DFT results

Cd₃ZnCr₈S₁₆ [P6₃mc] | HSE06 hybrid DFT | calculated direct band gap: 2.14 eV
AlTiTaO₆ [P4₂nm] | HSE06 hybrid DFT | calculated direct band gap: 3.67 eV | calculated E_gap with SO coupling: 3.67 eV
Mg₂TaN₃ [C2/m] | B3LYP | calculated direct band gap: 3.00 eV | calculated E_gap with SO coupling: 2.59 eV | density: 7.11 g/cc | energy relative to the most stable decomposition products: 59 meV per atom
Y₂MgS₄ [I4̄m2] | HSE06 hybrid DFT | calculated direct band gap: 2.00 eV
CsKAg₄Te₂Se [C2/m] | HSE06 hybrid DFT | calculated direct band gap: 0.78 eV | calculated E_gap with SO coupling: 0.71 eV
Be₅BO₅N [P3m1] | HSE06 hybrid DFT | calculated direct band gap: 8.67 eV
Na₃Si₃N₅ [P2₁] | HSE06 hybrid DFT | calculated direct band gap: 4.45 eV | density: 2.98 g/cc | energy relative to the most stable decomposition products: 33 meV per atom
LiCl [I4̄3d] | HSE06 hybrid DFT | calculated direct band gap: 7.21 eV [expt.: LiCl (Fm-3m): band gap 9.33 eV]
Rb₂AgO(NO₃) [Pca2₁] | HSE06 hybrid DFT | calculated direct band gap: 2.19 eV
NaLiTi₂H₂F₁₂ [C2/c] | HSE06 hybrid DFT | calculated direct band gap: 6.88 eV
La(ClO2)(SO4) [P-1], no spin | r2SCAN+rVV10 | calculated direct band gap: 3.01 eV
GdRuO₄ [Pca2₁] | HSE06 hybrid DFT | calculated direct band gap: 2.64 eV | calculated E_gap with SO coupling: 2.55 eV
Ba₂GeTe₂Se₂ [Pnma] | HSE06 hybrid DFT | calculated direct band gap: 1.70 eV
Cu5FeGa6O13 [P-6m2] | r2SCAN+U | calculated direct band gap: 0.96 eV
MnCrOF₂ [P1̄] | r2SCAN+U | calculated direct band gap: 2.39 eV
Cu₃Mg₂SbO₆ [P6₃/mcm] | r2SCAN+U | calculated direct band gap: 1.71 eV
Tl₂WO₆ [P321] | B3LYP | calculated direct band gap: 2.56 eV | calculated E_gap with SO coupling: 2.57 eV | density: 9.31 g/cc | energy relative to the most stable decomposition products: 93 meV per atom
Lu₂Ge₂O₇ [P4₁2₁2] | HSE06 hybrid DFT | calculated direct band gap: 5.56 eV | calculated E_gap with SO coupling: 5.56 eV
C₆N₄Se₂Cl₂ [P4₂/m] | HSE06 hybrid DFT | calculated direct band gap: 1.07 eV
ScOsO4 [I-4m2] | HSE06 hybrid DFT | calculated direct band gap: 2.33 eV | density: 6.53 g/cc | energy relative to the most stable decomposition products: 65 meV per atom
MnO [R3̄m] | HSE06 hybrid DFT | calculated direct band gap: 3.06 eV | density: 5.41 g/cc | energy relative to the most stable decomposition products: 65 meV per atom [expt.: MnO (manganosite, Fm-3m): density 5.365 g/cm³ (from cell volume)]
LiFe(SO₄)F [P1̄] | r2SCANh | calculated direct band gap: 2.88 eV | density: 3.36 g/cc | energy relative to the most stable decomposition products: 20 meV per atom [expt.: LiFe(SO4)F (triclinic, P-1): density 3.23 g/cm³]
TiGe2N4 [Imma] | HSE06 hybrid DFT | calculated direct band gap: 1.00 eV | calculated E_gap with SO coupling: 1.00 eV
InS [R-3m] | r2SCAN+rVV10 | calculated direct band gap: 1.10 eV [expt.: InS (Pnnm): smallest direct gap 2.44 eV (single crystal, 300 K, optical measurements)]
LaTa₂NbN₆ [P1̄] | r2SCAN+rVV10 | calculated direct band gap: 1.93 eV
LiCuMg₃Se₄ [P4̄3m], spin polarization neglected | r2SCAN meta-GGA | calculated direct band gap: 2.50 eV
BiFeO₃ [Pm] | HSE06 hybrid DFT | calculated direct band gap: 3.50 eV | density: 7.62 g/cc | energy relative to the most stable decomposition products: 15 meV per atom [expt.: BiFeO3 (perovskite, R3c): density 8.331 g/cm³ (from unit-cell volume)]
Bi2PdHfO6 [P21/c] | r2SCAN+rVV10 | calculated direct band gap: 1.17 eV
CoMoF₇ [Cmmm] | r2SCAN+U+rVV10 | calculated direct band gap: 1.08 eV
Na2BaBeI6 [Cmc21] | HSE06 hybrid DFT | calculated direct band gap: 4.42 eV | calculated E_gap with SO coupling: 4.27 eV
PbHfF6 [Cmme] | HSE06 hybrid DFT | calculated direct band gap: 6.64 eV
Cu3NiO6 [C2] | r2SCAN+U | calculated direct band gap: 0.17 eV